Simulation summary

- Co-Pd-Ir compound Co₄Pd₃Ir [Immm, #71]: SCAN+rVV10 electronic density of states near the Fermi level (within about 0.2 eV) 0.777 states/eV per atom, spin polarization ratio near the Fermi energy -40.99 %, maximum atom-resolved spin moment 2.104 μB
- 1T-SiTe₂: RPA@r²SCAN E_f 0.0 eV per atom
- InFeIr2 [Fm-3m]: PBEsol+SOC electronic density of states near the Fermi level (within about 0.2 eV) 0.923 states/eV per atom, maximum atom-resolved spin moment 3.134 μB, maximum absolute m_orb over all atomic sites 0.069 μB
- lithium bismuth oxide Li₃BiO₄ [I-43m, #217]: PBEsol median optical transition energy 6.299 eV
- C₂₆H₁₆S₂ [P2/c, #13]: rVV10 atomic volume 10 Å3/atom; vs experiment: volume 10.57 Å³/atom (173 K, diffraction)
- AlAsIn₂O₆ [R3, #146]: HSE12s calculated minimum vertical band gap 4.140 eV
- Ir-Cu compound IrCu₁₁ [P-62m, #189]: r²SCAN atomic volume 12 Å3/atom
- Nb-Mo-Co-Al compound NbMoCo₈Al₂ [P3m1, #156]: PBEsol single-crystal elastic constant C13 149.3 GPa, single-crystal elastic constant C33 398.9 GPa, single-crystal elastic constant C44 63.19 GPa, maximum atom-resolved spin moment 0.703 μB, Poisson's ratio (Hill) 0.327, aggregate compressional wave velocity VP 6.538 km s⁻¹
- CaNi₂O₄Sb₂Se₂ [I4/mmm, #139], uniaxially strained by +1.2% along [110]: rev-vdW-DF2 atomic volume 17 Å3/atom
- S [R-3, #148], at 1.5 GPa: HSE06+D3 calculated minimum vertical band gap 3.230 eV, reciprocal of the direction-averaged inverse hole effective mass 2.393 m_e
- C3H6N2S [P21/c], at 1 GPa: HISS (remark: doubtful: the cells may differ in a second way, such as a distortion that only some of them made, so their differences needn't come from the stated change) calculated minimum vertical band gap 5.387 eV
- C₆H₉GaF₃NO [P2₁/c, #14]: SevenNet-l3i5+D3(BJ) (machine-learned potential) bulk elastic modulus 11 GPa
- Cd₂S₅Te₃Zn₆ [P3m1, #156]: Stillinger-Weber (force field) (remark: without LO-TO splitting) highest Γ-point phonon frequency 440 1/cm
- Ti-Fe compound Ti₂Fe [I4/mmm, #139], (110)-plane biaxial strain: +1%: optB88-vdW electronic density of states near the Fermi level (within about 0.2 eV) 1.182 states/eV per atom, mean Fermi speed 2.453 10⁵ m/s
- spinel GeMg₂O₄, at 5 GPa: HSE06 calculated minimum vertical band gap 5.502 eV, reciprocal of the direction-averaged inverse hole effective mass 0.928 m_e; vs experiment: GeMg2O4 (spinel, Fd-3m): optical gap 5.1 eV (film, spectroscopic ellipsometry)
- FeAu [P4/mmm]: LDA E_f 0.2 eV per atom